Calculated properties

compound; symmetry; system; method; remark; formation energy [eV per atom]; experiment
Co2NiRhAg4Cu8; P4mm; -; PET-OMat-S (machine-learned potential); -; 0.2; -
Ag2CsCl2I; P21/m; -; PET-OMat-S (machine-learned potential); -; -1.1; -
rock-salt lithium chloride; Fm-3m; -; PBE+D3; -; -2.1; formation enthalpy = -409 kJ/mol, or -2.12 eV/atom (298 K, thermochemical tables)
GeSb2Se4; R3m; -; rev-vdW-DF2; -; -0.2; -
WNbC; P3m1; -; LDA; doubtful: it includes the strain energy of another functional's geometry; -0.4; -
Al2Li2SiGe3O12; P1; -; PBEsol+D3; doubtful: it includes the strain energy of another functional's geometry; -2.3; -
InScSi2O7; C2; -; r²SCAN; doubtful: it includes the strain energy of another functional's geometry; -3.0; -
Ga3InO6; R3; -; GGA-PBE; doubtful: it includes the strain energy of another functional's geometry; -1.7; -
BiTl2K; Fm-3m; -; PET-MAD-S 1.6 (machine-learned potential); -; -0.2; -
Co2NiRuSi8; I4/mmm; -; PET-OMat-S (machine-learned potential); -; -0.4; -
Hf5ZrN6; P-6m2; -; GGA-PBE; -; -1.7; -
Mg2Cs2Br3I3; Pm; -; PET-OMat-S (machine-learned potential); -; -1.6; -
Sn2Pb2Cs2O7; P-3; -; GGA-PBEsol; -; -1.5; -
MoNbS4; C2/m; -; PBE+D3(BJ); -; -1.1; -
Zr7HfC2N6; Pm; -; PET-OMAD-S (machine-learned potential); -; -1.7; -
NaBi; P4/mmm; -; GGA-PBEsol; -; -0.3; formation enthalpy = -63.5 kJ/mol (powder)
AlInAs2; P3m1; -; GGA-PBEsol; -; -0.3; -
NiBr2; R-3m; sheet, 1 layer; PET-OMat-S+D3(BJ) (machine-learned potential); -; -0.6; -
orthorhombic molybdic oxide; -; -; vdW-DF-cx; doubtful: it includes the strain energy of another functional's geometry; -2.0; formation enthalpy = -745.3 kJ/mol, or -1.931 eV/atom (298 K, Kubaschewski thermochemical tables)
WMo; Cmmm; -; PET-OMat-S (machine-learned potential); -; 0.0; -
Sn2GeS3Se3; P31m; -; PBE+D3(BJ); -; -0.4; -
hexagonal rhodium monoboride; -; -; GGA-PBE; doubtful: it includes the strain energy of another functional's geometry; -0.4; -
TiSi3C4; P-43m; -; GGA-PBEsol; -; -0.1; -
VCdAgO4; Pnma; -; r²SCAN; doubtful: it includes the strain energy of another functional's geometry; -1.8; -
VHf2Se6; -; atomically thin sheet; LDA; doubtful: it includes the strain energy of another functional's geometry; -1.0; -
TaNbW2Se6S2; Pm; -; rev-vdW-DF2; doubtful: it includes the strain energy of another functional's geometry; -0.8; -
Na4CrSO8; Amm2; -; GGA-PBEsol; -; -1.9; -
M'-lutetium orthotantalate; P2/c; -; r²SCAN; -; -3.6; -
Al5Cd2; I4/mmm; -; PW91; doubtful: it includes the strain energy of another functional's geometry; 0.1; -
scandium orthoaluminate; R3c; -; RPBE; doubtful: it includes the strain energy of another functional's geometry; -3.0; -
Ir4Mo2NbTaSi4; Pm; -; SevenNet-l3i5 (machine-learned potential); -; -0.7; -
Ru2NbTa; P4/mmm; -; rVV10; doubtful: it includes the strain energy of another functional's geometry; -0.3; -